{"formula": "rubidium tantalum oxide Rb3TaO8", "sg": "I-42m", "case": "N_O center (site 1 of 2), 1/16 substitution", "xc": "GGA-PBE", "remark": "doubtful: it includes the strain energy of another functional's geometry", "energy of substitution [eV]": 2.57}
{"formula": "Lu2SO2", "sg": "Ima2", "xc": "r²SCAN", "mh* (harmonic average over directions) [m0]": 1.725, "maximum phonon frequency at Γ (simulation cell) [cm-1]": 562.3}
{"formula": "chalcopyrite CuInSe2", "sg": "I-42d", "case": "(110) surface, 8.2 Å film", "xc": "WC", "electron affinity (EA) [eV]": 4.19, "measured": "CuInSe2 (I-42d): electron affinity 4.58 eV"}
{"formula": "Cu4SO", "sg": "P-43m", "xc": "GGA-PBE", "volume per atom [A^3/atom]": 16.4}
{"formula": "CdHgTe2", "sg": "Pmc21", "case": "(110) surface, 8.0 Å film", "xc": "GGA-PBEsol", "calculated VBM–CBM gap [eV]": 0.98}
{"formula": "LaIr2As2", "sg": "P4/nmm", "case": "(100) surface, 8.7 Å film", "xc": "GGA-PBE", "specific surface energy [J/m²]": 0.92}
{"formula": "Pd6Ge2Si", "sg": "P-62m", "xc": "MACE-MPA-0 (machine-learned potential)", "heat of formation [eV per atom]": -0.61}
{"formula": "GeSi5", "sg": "I-4m2", "case": "neutral Ge_i center, Ge-rich limit, 30-atom supercell", "xc": "GGA-PBE", "formation energy E_f [eV]": 3.70}
{"formula": "TiVCN", "sg": "P4/mmm", "case": "neutral Vac_N center, 32-atom supercell", "xc": "GGA-PBEsol", "DOS within ~0.4 eV of EF [states/eV per atom]": 0.529}
{"formula": "nickel gallium antimonide Ni2GaSb", "sg": "Pmn21", "case": "(1 0 0) slab, d_slab = 7.3 Å", "xc": "LDA", "calculated VBM–CBM gap [eV]": 0.00}
{"formula": "cadmium indium aluminum oxide CdInAlO4", "sg": "R3m", "case": "Sn_Al center, 1/4 substitution", "xc": "revPBE", "remark": "doubtful: it includes the strain energy of another functional's geometry", "energy of substitution [eV]": 3.66}
{"formula": "B8 magnesium telluride", "case": "(10-10) slab, d_slab = 14.5 Å", "xc": "HSE06", "calculated VBM–CBM gap [eV]": 1.93, "measured": "bulk MgTe (F-43m): band gap 3.5 eV (quoted in the Experimental column of Table 1)"}
{"formula": "TaSiC2", "sg": "P3m1", "xc": "optB88-vdW", "remark": "doubtful: it includes the strain energy of another functional's geometry", "heat of formation [eV per atom]": -0.09}
{"formula": "InTe", "sg": "R3m", "case": "sheet, 3 layers", "xc": "PBE+D3(BJ)", "remark": "doubtful", "me* [m0]": 0.11}
{"formula": "1T-CrTe2", "sg": "P-3m1", "case": "sheet, 1 layer", "xc": "GGA-PBE", "vacuum work function [eV]": 5.21}
{"formula": "hafnium zirconium sulfide HfZrS4", "sg": "C2/m", "case": "isolated sheet, 1 ML", "xc": "r2SCAN+D3(BJ)", "ionisation energy [eV]": 6.75}
{"formula": "wurtzite AlN", "sg": "P63mc", "xc": "GGA-PBEsol", "calculated VBM–CBM gap [eV]": 4.06, "measured": "band gap 6.02 eV (wurtzite, 298 K)"}
{"formula": "BeCd4Se2Te3", "sg": "Cm", "xc": "rSCAN", "mh* (harmonic average over directions) [m0]": 0.275}
{"formula": "SnGe2Te3", "sg": "Cm", "xc": "TPSS", "calculated VBM–CBM gap [eV]": 0.53}
{"formula": "HgZn2S2Se", "sg": "P3m1", "case": "Te_Se center (next to 4 Hg), 1/6 substitution", "xc": "GGA-PBE", "a-axis lattice constant [Å]": 4.004, "cell length c [Å]": 20.36, "avg. dopant–NN distance (4 neighbors) [Å]": 2.853, "relative change in mean atomic volume [%]": 0.691}
{"formula": "chalcopyrite AgInSe2", "sg": "I-42d", "case": "(110) surface, 8.8 Å film", "xc": "HSE06", "calculated smallest direct gap [eV]": 1.874, "measured": "bulk AgInSe2 (I-42d): band gap 1.23 eV (approximate)"}
{"formula": "4H-elemental silver", "xc": "CHGNet 0.3.0 (machine-learned potential)", "volume per atom [A^3/atom]": 18.0, "measured": "volume 18.04 Å³/atom (diffraction)"}
{"formula": "tantalum zirconium sulfide TaZrS4", "sg": "P2/m", "case": "isolated sheet, 1 ML", "xc": "PBE+D3(BJ)", "calculated VBM–CBM gap [eV]": 0.00}
{"formula": "HfZrTiN3", "sg": "Imm2", "case": "C substituting for N (site 1 of 3), 6.67% C", "xc": "GGA-PBEsol", "DOS within ~0.4 eV of EF [states/eV per atom]": 0.365}
{"formula": "lithium vanadium oxide Li2VO3", "sg": "Cc", "case": "(0 1 0) slab, d_slab = 8.5 Å", "xc": "PBE+U", "magnetization M [μB per atom]": 0.17}
{"formula": "Ni2GeSi", "sg": "P21/m", "xc": "GGA-PBE", "heat of formation [eV per atom]": -0.40}
{"formula": "SiGe", "sg": "Imm2", "case": "(100) surface, 5.9 Å film, hydrogen-capped", "xc": "GGA-PBEsol", "ionisation energy [eV]": 4.70}
{"formula": "Ni-Fe compound NiFe", "sg": "P-6m2", "xc": "GGA-PBE", "magnetization M [μB per atom]": 1.58, "measured": "NiFe (alloy, Fm-3m): saturation moment per atom 1.64 μB (magnetic induction)"}
{"formula": "InAlN2", "sg": "I-42d", "case": "(110) surface, 5.0 Å film", "xc": "GGA-PBEsol", "⟨dNN⟩ [Å]": 1.888, "height difference between the highest and lowest nuclei in the film [Å]": 3.674, "smallest interatomic separation [Å]": 1.804}
{"formula": "NiO8ICl", "sg": "R3", "case": "isolated sheet, 1 ML", "xc": "rVV10", "heat of formation [eV per atom]": -0.13}
{"formula": "Hg3S2Te", "sg": "P3m1", "case": "(11-20) surface, 4.4 Å film", "xc": "r²SCAN", "ionisation energy [eV]": 5.54}
{"formula": "Ni-Au compound Ni2Au", "sg": "C2/m", "case": "(1 0 0) slab, d_slab = 13.1 Å", "xc": "LDA", "DOS within ~0.2 eV of EF [states/eV per atom]": 1.643, "spin polarization ratio near the Fermi energy [%]": -76.23, "largest local spin magnetic moment μ_spin [μ_B]": 0.665}